First-principles data

DFT (LDA) gives tetragonal zinc indium selenide [P4̄2m] ((001) plane strained biaxially by -2%) a calculated minimum vertical band gap of 0.939 eV. Experimentally, unstrained ZnIn2Se4 (alloy, I-42m) has a smallest direct gap of 1.82 eV.